chalcopyrite copper indium telluride, temperature: 300 / self-consistent phonons (a learned potential corrected by r²SCAN, on DFT's structure as the potential relaxed it when warm) / SCPH lowest static phonon frequency of the superlattice at 300 K with an interatomic potential corrected to the r2SCAN level: 26 cm⁻¹ / lowest static phonon frequency among unit-cell-doubling modes at 300 K from SCPH using an r²SCAN-corrected interatomic potential: 36 cm⁻¹ / static frequency of the lowest-lying zone-centre optic mode at 300 K by SCPH with an interatomic potential corrected to the r2SCAN level: 49 cm⁻¹ / static frequency of the softest zone-centre optic mode, when that mode is polar, from SCPH at 300 K using an r²SCAN-corrected interatomic potential: 49 cm⁻¹ / anharmonicity measure σ at 300 K from SCPH with an r2SCAN-corrected potential: 0.27 / volume at 300 K from SCPH with an r2SCAN-corrected machine-learned potential: 30.60 Å³/atom [experiment: volume = 29.33 Å³/atom (diffraction)]
Ba3TaCuAs4 (Pmc21), temperature: 300 / self-consistent phonons (a learned potential corrected by r²SCAN, on DFT's structure as the potential relaxed it when warm) / SCPH lowest static phonon frequency of the superlattice at 300 K with an interatomic potential corrected to the r2SCAN level: 0 cm⁻¹ / lowest static phonon frequency among unit-cell-doubling modes at 300 K from SCPH using an r²SCAN-corrected interatomic potential: 0 cm⁻¹ / static frequency of the lowest-lying zone-centre optic mode at 300 K by SCPH with an interatomic potential corrected to the r2SCAN level: 4 cm⁻¹ / static frequency of the softest zone-centre optic mode, when that mode is polar, from SCPH at 300 K using an r²SCAN-corrected interatomic potential: 4 cm⁻¹ / anharmonicity measure σ at 300 K from SCPH with an r2SCAN-corrected potential: 0.24 / F_vib(300 K, SCPH, r2SCAN-corrected MLIP): -54.5 meV per atom
ordered W0.5Mo0.5O3 (Pc, #7), temperature: 300 / self-consistent phonons (a learned potential corrected by r²SCAN+rVV10, on DFT's structure as the potential relaxed it when warm) / SCPH lowest static phonon frequency of the superlattice at 300 K with an interatomic potential corrected to the r2SCAN level: 56 cm⁻¹ / lowest static phonon frequency among unit-cell-doubling modes at 300 K from SCPH using an r²SCAN-corrected interatomic potential: 56 cm⁻¹ / static frequency of the lowest-lying zone-centre optic mode at 300 K by SCPH with an interatomic potential corrected to the r2SCAN level: 67 cm⁻¹ / static frequency of the softest zone-centre optic mode, when that mode is polar, from SCPH at 300 K using an r²SCAN-corrected interatomic potential: 67 cm⁻¹ / anharmonicity measure σ at 300 K from SCPH with an r2SCAN-corrected potential: 0.21 / volume at 300 K from SCPH with an r2SCAN-corrected machine-learned potential: 13.06 Å³/atom
AlHSiSr (P3m1, #156), temperature: 300 / self-consistent phonons (a learned potential corrected by r²SCAN, on DFT's structure as the potential relaxed it when warm) / SCPH lowest static phonon frequency of the superlattice at 300 K with an interatomic potential corrected to the r2SCAN level: 53 cm⁻¹ / lowest static phonon frequency among unit-cell-doubling modes at 300 K from SCPH using an r²SCAN-corrected interatomic potential: 89 cm⁻¹ / static frequency of the lowest-lying zone-centre optic mode at 300 K by SCPH with an interatomic potential corrected to the r2SCAN level: 148 cm⁻¹ / static frequency of the softest zone-centre optic mode, when that mode is polar, from SCPH at 300 K using an r²SCAN-corrected interatomic potential: 148 cm⁻¹ / anharmonicity measure σ at 300 K from SCPH with an r2SCAN-corrected potential: 0.30 / F_vib(300 K, SCPH, r2SCAN-corrected MLIP): 42.9 meV per atom
beta-BaP2Zn2, temperature: 300 / self-consistent phonons (a learned potential corrected by r²SCAN, on DFT's structure as the potential relaxed it when warm) / SCPH lowest static phonon frequency of the superlattice at 300 K with an interatomic potential corrected to the r2SCAN level: 24 cm⁻¹ / lowest static phonon frequency among unit-cell-doubling modes at 300 K from SCPH using an r²SCAN-corrected interatomic potential: 43 cm⁻¹ / static frequency of the lowest-lying zone-centre optic mode at 300 K by SCPH with an interatomic potential corrected to the r2SCAN level: 67 cm⁻¹ / static frequency of the softest zone-centre optic mode, when that mode is polar, from SCPH at 300 K using an r²SCAN-corrected interatomic potential: 67 cm⁻¹ / anharmonicity measure σ at 300 K from SCPH with an r2SCAN-corrected potential: 0.27 / F_vib(300 K, SCPH, r2SCAN-corrected MLIP): -28.6 meV per atom
GaN4RaRe (I-4, #82), temperature: 300 / self-consistent phonons (a learned potential corrected by r²SCAN, on DFT's structure as the potential relaxed it when warm) / SCPH lowest static phonon frequency of the superlattice at 300 K with an interatomic potential corrected to the r2SCAN level: 12 cm⁻¹ / lowest static phonon frequency among unit-cell-doubling modes at 300 K from SCPH using an r²SCAN-corrected interatomic potential: 17 cm⁻¹ / static frequency of the lowest-lying zone-centre optic mode at 300 K by SCPH with an interatomic potential corrected to the r2SCAN level: 67 cm⁻¹ / static frequency of the softest zone-centre optic mode, when that mode is polar, from SCPH at 300 K using an r²SCAN-corrected interatomic potential: 67 cm⁻¹ / SCPH anharmonicity parameter σ at T = 300 K with quantum nuclear motion, using an interatomic potential corrected to the r2SCAN level: 0.21 / volume at 300 K from SCPH with an r2SCAN-corrected machine-learned potential: 19.09 Å³/atom
FPSrZn (P4/nmm, #129), temperature: 300 / self-consistent phonons (a learned potential corrected by r²SCAN, on DFT's structure as the potential relaxed it when warm) / SCPH lowest static phonon frequency of the superlattice at 300 K with an interatomic potential corrected to the r2SCAN level: 47 cm⁻¹ / lowest static phonon frequency among unit-cell-doubling modes at 300 K from SCPH using an r²SCAN-corrected interatomic potential: 47 cm⁻¹ / static frequency of the lowest-lying zone-centre optic mode at 300 K by SCPH with an interatomic potential corrected to the r2SCAN level: 73 cm⁻¹ / static frequency of the softest zone-centre optic mode, when that mode is polar, from SCPH at 300 K using an r²SCAN-corrected interatomic potential: 73 cm⁻¹ / anharmonicity measure σ at 300 K from SCPH with an r2SCAN-corrected potential: 0.26 / volume at 300 K from SCPH with an r2SCAN-corrected machine-learned potential: 18.44 Å³/atom [experiment: volume = 18.31 Å³/atom (diffraction)]
ZnSb2O6 (P42/mnm), temperature: 300 / self-consistent phonons (a learned potential corrected by r²SCAN, on DFT's structure as the potential relaxed it when warm) / SCPH lowest static phonon frequency of the superlattice at 300 K with an interatomic potential corrected to the r2SCAN level: 62 cm⁻¹ / lowest static phonon frequency among unit-cell-doubling modes at 300 K from SCPH using an r²SCAN-corrected interatomic potential: 62 cm⁻¹ / static frequency of the lowest-lying zone-centre optic mode at 300 K by SCPH with an interatomic potential corrected to the r2SCAN level: 105 cm⁻¹ / anharmonicity measure σ at 300 K from SCPH with an r2SCAN-corrected potential: 0.19 / volume at 300 K from SCPH with an r2SCAN-corrected machine-learned potential: 11.41 Å³/atom / F_vib(300 K, SCPH, r2SCAN-corrected MLIP): 49.1 meV per atom [experiment: volume = 11.19 Å³/atom (diffraction)]
ZnSnN2 (zinc tin nitride) (Pmc21, #26), temperature: 300 / self-consistent phonons (a learned potential corrected by r²SCAN, on DFT's structure as the potential relaxed it when warm) / SCPH lowest static phonon frequency of the superlattice at 300 K with an interatomic potential corrected to the r2SCAN level: 69 cm⁻¹ / lowest static phonon frequency among unit-cell-doubling modes at 300 K from SCPH using an r²SCAN-corrected interatomic potential: 69 cm⁻¹ / static frequency of the lowest-lying zone-centre optic mode at 300 K by SCPH with an interatomic potential corrected to the r2SCAN level: 87 cm⁻¹ / anharmonicity measure σ at 300 K from SCPH with an r2SCAN-corrected potential: 0.20 / volume at 300 K from SCPH with an r2SCAN-corrected machine-learned potential: 13.55 Å³/atom / F_vib(300 K, SCPH, r2SCAN-corrected MLIP): 37.4 meV per atom
Ba4BN3H2 (R-3m), temperature: 300 / self-consistent phonons (a learned potential corrected by r²SCAN, on DFT's structure as the potential relaxed it when warm) / SCPH lowest static phonon frequency of the superlattice at 300 K with an interatomic potential corrected to the r2SCAN level: 15 cm⁻¹ / lowest static phonon frequency among unit-cell-doubling modes at 300 K from SCPH using an r²SCAN-corrected interatomic potential: 15 cm⁻¹ / static frequency of the lowest-lying zone-centre optic mode at 300 K by SCPH with an interatomic potential corrected to the r2SCAN level: 23 cm⁻¹ / static frequency of the softest zone-centre optic mode, when that mode is polar, from SCPH at 300 K using an r²SCAN-corrected interatomic potential: 23 cm⁻¹ / anharmonicity measure σ at 300 K from SCPH with an r2SCAN-corrected potential: 0.25 / F_vib(300 K, SCPH, r2SCAN-corrected MLIP): 13.2 meV per atom
BaGaHSi (P3m1, #156), temperature: 300 / self-consistent phonons (a learned potential corrected by r²SCAN, on DFT's structure as the potential relaxed it when warm) / SCPH lowest static phonon frequency of the superlattice at 300 K with an interatomic potential corrected to the r2SCAN level: 42 cm⁻¹ / lowest static phonon frequency among unit-cell-doubling modes at 300 K from SCPH using an r²SCAN-corrected interatomic potential: 67 cm⁻¹ / static frequency of the lowest-lying zone-centre optic mode at 300 K by SCPH with an interatomic potential corrected to the r2SCAN level: 109 cm⁻¹ / static frequency of the softest zone-centre optic mode, when that mode is polar, from SCPH at 300 K using an r²SCAN-corrected interatomic potential: 109 cm⁻¹ / anharmonicity measure σ at 300 K from SCPH with an r2SCAN-corrected potential: 0.32 / F_vib(300 K, SCPH, r2SCAN-corrected MLIP): 25.5 meV per atom
AlCaGeH (P3m1, #156), temperature: 300 / self-consistent phonons (a learned potential corrected by r²SCAN, on DFT's structure as the potential relaxed it when warm) / SCPH lowest static phonon frequency of the superlattice at 300 K with an interatomic potential corrected to the r2SCAN level: 52 cm⁻¹ / lowest static phonon frequency among unit-cell-doubling modes at 300 K from SCPH using an r²SCAN-corrected interatomic potential: 78 cm⁻¹ / static frequency of the lowest-lying zone-centre optic mode at 300 K by SCPH with an interatomic potential corrected to the r2SCAN level: 134 cm⁻¹ / static frequency of the softest zone-centre optic mode, when that mode is polar, from SCPH at 300 K using an r²SCAN-corrected interatomic potential: 134 cm⁻¹ / anharmonicity measure σ at 300 K from SCPH with an r2SCAN-corrected potential: 0.31 / F_vib(300 K, SCPH, r2SCAN-corrected MLIP): 35.8 meV per atom
UO2(SO4) (uranyl sulfate) (P42/m, #84), temperature: 300 / self-consistent phonons (a learned potential corrected by r²SCAN, on DFT's structure as the potential relaxed it when warm) / SCPH lowest static phonon frequency of the superlattice at 300 K with an interatomic potential corrected to the r2SCAN level: 9 cm⁻¹ / lowest static phonon frequency among unit-cell-doubling modes at 300 K from SCPH using an r²SCAN-corrected interatomic potential: 9 cm⁻¹ / static frequency of the lowest-lying zone-centre optic mode at 300 K by SCPH with an interatomic potential corrected to the r2SCAN level: 48 cm⁻¹ / static frequency of the softest zone-centre optic mode, when that mode is polar, from SCPH at 300 K using an r²SCAN-corrected interatomic potential: 48 cm⁻¹ / SCPH anharmonicity parameter σ at T = 300 K with quantum nuclear motion, using an interatomic potential corrected to the r2SCAN level: 0.24 / volume at 300 K from SCPH with an r2SCAN-corrected machine-learned potential: 15.92 Å³/atom [experiment: UO2(SO4) (P21/c): volume = 15.08 Å³/atom (diffraction)]
PtSeSn (Pca21, #29), temperature: 300 / self-consistent phonons (a learned potential corrected by r²SCAN, on DFT's structure as the potential relaxed it when warm) / SCPH lowest static phonon frequency of the superlattice at 300 K with an interatomic potential corrected to the r2SCAN level: 50 cm⁻¹ / lowest static phonon frequency among unit-cell-doubling modes at 300 K from SCPH using an r²SCAN-corrected interatomic potential: 50 cm⁻¹ / static frequency of the lowest-lying zone-centre optic mode at 300 K by SCPH with an interatomic potential corrected to the r2SCAN level: 79 cm⁻¹ / static frequency of the softest zone-centre optic mode, when that mode is polar, from SCPH at 300 K using an r²SCAN-corrected interatomic potential: 79 cm⁻¹ / anharmonicity measure σ at 300 K from SCPH with an r2SCAN-corrected potential: 0.16 / volume at 300 K from SCPH with an r2SCAN-corrected machine-learned potential: 21.18 Å³/atom
ordered Ge0.5Si0.5 (P63mc, #186), temperature: 300 / self-consistent phonons (a learned potential corrected by r²SCAN, on DFT's structure as the potential relaxed it when warm) / SCPH lowest static phonon frequency of the superlattice at 300 K with an interatomic potential corrected to the r2SCAN level: 42 cm⁻¹ / lowest static phonon frequency among unit-cell-doubling modes at 300 K from SCPH using an r²SCAN-corrected interatomic potential: 42 cm⁻¹ / static frequency of the lowest-lying zone-centre optic mode at 300 K by SCPH with an interatomic potential corrected to the r2SCAN level: 66 cm⁻¹ / anharmonicity measure σ at 300 K from SCPH with an r2SCAN-corrected potential: 0.15 / volume at 300 K from SCPH with an r2SCAN-corrected machine-learned potential: 21.43 Å³/atom / F_vib(300 K, SCPH, r2SCAN-corrected MLIP): 12.2 meV per atom
As2Ga4PSb (I-42m, #121), temperature: 300 / self-consistent phonons (a learned potential corrected by r²SCAN, on DFT's structure as the potential relaxed it when warm) / SCPH lowest static phonon frequency of the superlattice at 300 K with an interatomic potential corrected to the r2SCAN level: 43 cm⁻¹ / lowest static phonon frequency among unit-cell-doubling modes at 300 K from SCPH using an r²SCAN-corrected interatomic potential: 60 cm⁻¹ / static frequency of the lowest-lying zone-centre optic mode at 300 K by SCPH with an interatomic potential corrected to the r2SCAN level: 76 cm⁻¹ / static frequency of the softest zone-centre optic mode, when that mode is polar, from SCPH at 300 K using an r²SCAN-corrected interatomic potential: 76 cm⁻¹ / anharmonicity measure σ at 300 K from SCPH with an r2SCAN-corrected potential: 0.18 / volume at 300 K from SCPH with an r2SCAN-corrected machine-learned potential: 23.63 Å³/atom